First-principles data

| Formula | Space group | System | lab value | Theory | Remark | Result |
|---|---|---|---|---|---|---|
| monoclinic CGe2MoWY2 | Cm | - | - | r2SCAN | - | unit cell dimension a 11.07 Å; lattice parameter b 3.857 Å; c-axis lattice parameter 7.162 Å; crystal density 8.054 g/cm³; average nearest-neighbor distance ⟨d_NN⟩ 2.343 Å; interaxial angle β in the conventional cell 124.0 degrees |
| triclinic C4H6Cl10Ge4 | P-1 | -0.5% uniaxial strain parallel to [010] | - | HSE06+D3 | - | unit cell dimension a 6.396 Å; lattice parameter b 8.512 Å; c-axis lattice parameter 9.358 Å; crystal density 2.348 g/cm³; average nearest-neighbor distance ⟨d_NN⟩ 1.669 Å; smallest first-neighbour distance of carbon 1.093 Å |
| orthorhombic IrRu3W4 | Fmm2 | - | - | r2SCAN | - | unit cell dimension a 5.606 Å; lattice parameter b 8.881 Å; c-axis lattice parameter 9.533 Å; crystal density 17.22 g/cm³; average nearest-neighbor distance ⟨d_NN⟩ 2.699 Å |
| V6Cr2Mo3In | Immm | at 9 GPa | - | r2SCAN | - | unit cell dimension a 4.245 Å; lattice parameter b 6.031 Å; c-axis lattice parameter 12.63 Å; crystal density 8.344 g/cm³; average nearest-neighbor distance ⟨d_NN⟩ 2.530 Å; smallest first-neighbour distance of molybdenum 2.508 Å |
| cubic Os2Sc | Fd-3m | - | - | PBEsol | - | unit cell dimension a 7.318 Å; crystal density 14.42 g/cm³; average nearest-neighbor distance ⟨d_NN⟩ 2.736 Å |
| monoclinic C2H8MgN2O4S2 | P21/c | under 8 GPa pressure | - | HSE06+D3 | - | unit cell dimension a 6.744 Å; lattice parameter b 9.047 Å; c-axis lattice parameter 5.938 Å; crystal density 2.021 g/cm³; average nearest-neighbor distance ⟨d_NN⟩ 1.138 Å |
| monoclinic As2O8PbTi | C2/m | +1.5% (010) biaxial strain | - | HSE06 | - | unit cell dimension a 8.492 Å; lattice parameter b 5.425 Å; c-axis lattice parameter 7.613 Å; crystal density 5.050 g/cm³; average nearest-neighbor distance ⟨d_NN⟩ 1.776 Å; smallest first-neighbour distance of oxygen 1.660 Å |
| FeSi2 | Cmce | -3% biaxial strain in the (010) plane | FeSi2 (Cmce): a = 9.879, b = 7.801, c = 7.837 Å (polycrystal, 295 K, powder X-ray diffraction, on the paper's own axes); unstrained FeSi2 (β, Cmce): density 4.93 g/cm³ (300 K) | HSE06 | - | unit cell dimension a 9.485 Å; lattice parameter b 7.775 Å; c-axis lattice parameter 7.495 Å; crystal density 5.384 g/cm³; average nearest-neighbor distance ⟨d_NN⟩ 2.263 Å; smallest first-neighbour distance of iron 2.258 Å |
| monoclinic AsRuSe | P21 | +1% (001) biaxial strain | unstrained AsRuSe (arsenopyrite type, P21/c): density 8.11 g/cm³ (298 K, X-ray density) | HSE06 | - | unit cell dimension a 6.120 Å; lattice parameter b 6.117 Å; c-axis lattice parameter 6.131 Å; crystal density 8.033 g/cm³; average nearest-neighbor distance ⟨d_NN⟩ 2.429 Å; smallest first-neighbour distance of selenium 2.407 Å |
| monoclinic C20H12N4S4 | C2/c | under 1 GPa pressure | C20H12N4S4 (C2/c): a = 11.796, b = 8.562, c = 18.814 Å (single crystal, 293 K, single-crystal X-ray diffraction, on the paper's own axes) | r2SCAN+D3(BJ) | doubtful: two programs disagree under rVV10 | unit cell dimension a 11.10 Å; c-axis lattice parameter 17.79 Å |
| δ′-dititanium nitride | I41/amd | +2.25% (110) biaxial strain | unstrained Ti2N (P42/mnm): density 4.91 g/cm³ (X-ray density); unstrained Ti2N (α, tetragonal, I41/amd): a = 4.14, c = 8.805 Å | r2SCAN | - | unit cell dimension a 4.146 Å; c-axis lattice parameter 9.063 Å; crystal density 4.683 g/cm³; average nearest-neighbor distance ⟨d_NN⟩ 2.076 Å; smallest first-neighbour distance of titanium 2.076 Å; longest Ti–X distance (X = first-shell neighbor) 2.082 Å |
| tetragonal CuGaMn2 | P4/mmm | - | - | PBEsol | - | unit cell dimension a 3.711 Å; c-axis lattice parameter 3.597 Å; crystal density 8.150 g/cm³; average nearest-neighbor distance ⟨d_NN⟩ 2.584 Å |
| CaMgMo2N6 | P1 | -1% biaxial strain in the (010) plane | - | r2SCAN | - | unit cell dimension a 3.600 Å; lattice parameter b 5.483 Å; c-axis lattice parameter 7.346 Å; crystal density 4.086 g/cm³; average nearest-neighbor distance ⟨d_NN⟩ 1.819 Å; smallest first-neighbour distance of calcium 2.389 Å |
| Ti2Cu3 | I4/mmm | - | a = 3.13, c = 13.95 Å | PBEsol | - | unit cell dimension a 3.091 Å; c-axis lattice parameter 14.00 Å; crystal density 7.114 g/cm³; average nearest-neighbor distance ⟨d_NN⟩ 2.573 Å; smallest first-neighbour distance of copper 2.515 Å; longest Cu–X distance (X = first-shell neighbor) 3.091 Å |
| orthorhombic SSeTeZn3 | Imm2 | -1.5% uniaxial strain parallel to [010] | - | r2SCAN | - | unit cell dimension a 4.061 Å; lattice parameter b 4.002 Å; c-axis lattice parameter 17.20 Å; crystal density 5.166 g/cm³; average nearest-neighbor distance ⟨d_NN⟩ 2.440 Å; smallest first-neighbour distance of selenium 2.452 Å |
| tetragonal BaCoP2V | I-4m2 | under 3 GPa pressure | - | r2SCAN | - | unit cell dimension a 3.822 Å; c-axis lattice parameter 12.74 Å; crystal density 5.515 g/cm³; average nearest-neighbor distance ⟨d_NN⟩ 2.499 Å; smallest first-neighbour distance of barium 3.311 Å; longest Ba–X distance (X = first-shell neighbor) 3.822 Å |
| tetragonal BaI2MgS2Sr | I4mm | - | - | HSE06 | - | unit cell dimension a 4.957 Å; c-axis lattice parameter 17.55 Å; crystal density 4.369 g/cm³; average nearest-neighbor distance ⟨d_NN⟩ 2.873 Å |
| monoclinic AsB6P5 | Cm | - | - | r2SCAN | - | unit cell dimension a 16.81 Å; lattice parameter b 3.235 Å; c-axis lattice parameter 5.603 Å; crystal density 3.407 g/cm³; average nearest-neighbor distance ⟨d_NN⟩ 1.964 Å; interaxial angle β in the conventional cell 109.5 degrees |
| orthorhombic As2B3Ga3N4 | Amm2 | - | - | r2SCAN+D3(BJ) | doubtful: two programs disagree under rev-vdW-DF2 | unit cell dimension a 6.485 Å |
| monoclinic ordered Hf0.25Zr0.75N | C2/m | - | - | r2SCAN | - | unit cell dimension a 10.72 Å; lattice parameter b 3.227 Å; c-axis lattice parameter 5.601 Å; crystal density 8.844 g/cm³; average nearest-neighbor distance ⟨d_NN⟩ 2.256 Å; interaxial angle β in the conventional cell 100.0 degrees |
| tetragonal Pt3Sc4Zn | P4/mmm | - | - | r2SCAN | - | unit cell dimension a 3.335 Å; c-axis lattice parameter 12.87 Å; crystal density 9.634 g/cm³; average nearest-neighbor distance ⟨d_NN⟩ 2.845 Å; smallest first-neighbour distance of scandium 2.836 Å; longest Sc–X distance (X = first-shell neighbor) 3.335 Å |
| C10Br22 | P-1 | -0.8% biaxial strain in the (100) plane | - | r2SCAN+D3(BJ) | - | unit cell dimension a 6.555 Å; lattice parameter b 6.617 Å; c-axis lattice parameter 19.72 Å; crystal density 3.933 g/cm³; average nearest-neighbor distance ⟨d_NN⟩ 1.798 Å; smallest first-neighbour distance of carbon 1.339 Å |
| tetragonal SrTiO3 | I4/mcm | -3% biaxial strain in the (001) plane | unstrained SrTiO3 (I4/mcm): a = 5.511, c = 7.796 Å (diffraction); unstrained SrTiO3 (Pm-3m): density 5.13 g/cm³ (synthetic) | PBEsol | - | unit cell dimension a 5.331 Å; c-axis lattice parameter 8.000 Å; crystal density 5.360 g/cm³; average nearest-neighbor distance ⟨d_NN⟩ 2.055 Å; smallest first-neighbour distance of strontium 2.548 Å; longest Sr–X distance (X = first-shell neighbor) 2.966 Å |
| Mg2AgF5 | Cmcm | -1% biaxial strain in the (001) plane | - | HSE06 | - | unit cell dimension a 3.858 Å; lattice parameter b 10.21 Å; c-axis lattice parameter 10.19 Å; crystal density 4.162 g/cm³; average nearest-neighbor distance ⟨d_NN⟩ 2.032 Å; smallest first-neighbour distance of silver 2.410 Å |